Calculated properties

According to DFT (PBEsol), monoclinic YGa2N3 in P21/m has a lowest zone-center optical phonon frequency (negative if imaginary) of -88.15 cm-1.
According to DFT (PBE), orthorhombic Co4HfNbSi4 in Cmmm has a density of states N(E) averaged over approximately E_F ± 0.2 eV of 0.500 states/eV per atom.
According to PET-MAD-S 1.6 (machine-learned potential), tetragonal calcium titanate perovskite (-2% (001) biaxial strain) has an average volume per atom of 10.9 Å3/atom. Measurements on unstrained CaTiO3 (I4/mcm) find a volume of 11.76 Å³/atom (298 K, diffraction).
At the PBE0@PBE level, tetragonal Ca2CdSnCl8 in P4mm (pressure: 3 GPa) shows a calculated bandgap energy of 3.44 eV.
According to r2SCAN meta-GGA, In2Si2O7 in C2/m has a calculated minimum direct band gap of 3.601 eV.
At the PBE+U level, triclinic TiFeRuO5 in P-1 shows a calculated lowest unoccupied minus highest occupied band energy on the Brillouin-zone sampling grid (can exceed the band gap, 0 if smaller than 0.1 eV) of 0.00 eV.
At the DFT (PBEsol) level, orthorhombic scandium tantalate in Pnc2 (under uniaxial strain of +1.6% in the [001] direction, other dimensions fixed) shows a strain energy per atom of 2.379 meV per atom and a σ (uniaxial, tension positive) of 4.076 GPa.
At the vdW-DF2 level, orthorhombic zirconium disilicide in Cmcm ((001) plane strained biaxially by +1%, remaining dimensions unchanged) shows a density of states N(E) averaged over approximately E_F ± 0.2 eV of 0.298 states/eV per atom, a strain energy per atom of 2.550 meV per atom and a mean biaxial stress (tension positive) of 2.166 GPa.
According to SevenNet-l3i5 (machine-learned potential), cubic MgAgZnGe in F-43m has a formation energy of 0.02 eV/atom.
At the DFT (PBEsol) level, ZrSnSe4 in Imma (remark: doubtful: it includes the strain energy of another functional's geometry) shows a formation energy of -0.75 eV/atom.
At the DFT-LDA level, CuAu-ordered In0.5Ga0.5Sb (remark: doubtful: it includes the strain energy of another functional's geometry) shows a formation energy of -0.10 eV/atom.
According to DFT (PBEsol), LaLuO3 in P21/m has a formation energy of -3.53 eV/atom.
At the r2SCAN meta-GGA level, orthorhombic Ti2VWSi8 in C222 (-3% (001) biaxial strain) shows a lattice parameter a of 7.914 angstrom, a lattice parameter b of 8.221 angstrom, a unit-cell parameter c of 4.711 angstrom, a density of 6.016 g cm⁻³, a mean nearest-neighbour distance of 2.443 angstrom and a shortest W–X distance (X in the first shell) of 2.516 angstrom.
According to r2SCAN+rVV10, a sheet of HgGeTe2 has a calculated bandgap energy of 0.00 eV.
According to DFT (PBEsol), CsRbMnF6 in F-43m has an average volume per atom of 18.2 Å3/atom.
According to DFT (PBEsol), a sheet of GeSe2 has a mean nearest-neighbour distance of 2.553 angstrom, a separation of the outermost nuclei along the surface normal of 3.024 angstrom, a lattice parameter a of 3.564 angstrom and a Ge-site bond length averaged over the 6 nearest neighbours of 2.553 angstrom.
At the PET-MAD-S 1.6 (machine-learned potential) level, InGaPAs in Pm shows an average volume per atom of 24.2 Å3/atom.
According to GFN1-xTB (tight binding), trigonal ordered Sn0.2Si0.8C in P3m1 has an effective mass of electrons of 0.66 m_e.
At the DFT (PBEsol) level, trigonal In2GaP3 in P3m1 (uniaxially strained by -0.75% along [0001]) shows an average volume per atom of 23.5 Å3/atom.
At the DFT (PBEsol) level, Al4PAs3 in Pmm2 shows a lowest zone-center optical phonon frequency (negative if imaginary) of 84.15 cm-1.
At the DFT (PBEsol) level, hexagonal HfFe6Ge6 in P6/mmm shows a total magnetic moment per atom of 0.81 μB per atom.
According to DFT (PBE), monoclinic Sr4AlNbO8 in C2/m has a hole effective mass m_h* harmonically averaged over directions of 3.053 m_e, an arithmetic mean of the Voigt and Reuss shear moduli of 71.40 GPa and an E_VRH of 178.9 GPa.
At the r2SCAN meta-GGA level, hexagonal zirconium nitride in P63/mmc (under uniaxial strain of +1% in the [0001] direction, other dimensions fixed) shows a lowest zone-center optical phonon frequency (negative if imaginary) of 124.4 cm-1.
At the DFT (PBEsol) level, trigonal ordered Sn0.25Si0.75O2 in P3 shows an effective mass of electrons of 0.75 m_e.
According to r2SCAN meta-GGA, hexagonal aluminum monoxycarbide in P-6m2 (pressure: 9 GPa) has a lowest zone-center optical phonon frequency (negative if imaginary) of 339.2 cm-1.
According to PBE+D3(BJ), a 2D form of tin disulfide (ε_biax = +1.5% in plane) has a CBM depth below vacuum of 5.25 eV.
According to PBE+D3, monoclinic aluminium chloride in C2/m (-2.4% (001) biaxial strain) has an effective mass of electrons of 1.13 m_e.
According to PET-MAD-S 1.6 (machine-learned potential), orthorhombic ordered Mg0.375Zn0.625Te in Pmm2 (ordering with Pmm2 symmetry, 58% of pairs unlike) has an average volume per atom of 30.4 Å3/atom.
At the DFT (PBE) level, tetragonal Tl2Te5 in I4/m (remark: doubtful) shows an effective mass of electrons of 0.14 m_e.
According to PET-MAD-S 1.6+D3(BJ) (machine-learned potential), orthorhombic ordered MoS1.5Se0.5 in Pmn21 has a formation energy of -0.99 eV/atom.
At the DFT (PBE) level, tetragonal ordered Sn0.125Si0.375Ge0.5 in I-42m shows a density of 4.329 g cm⁻³, a mean nearest-neighbour distance of 2.459 angstrom, a lattice parameter a of 5.747 angstrom and a unit-cell parameter c of 22.92 angstrom.
At the DFT (PBEsol) level, cubic RbLiTa2O6 in Fm-3m (pressure: 10 GPa) shows an average volume per atom of 12.1 Å3/atom.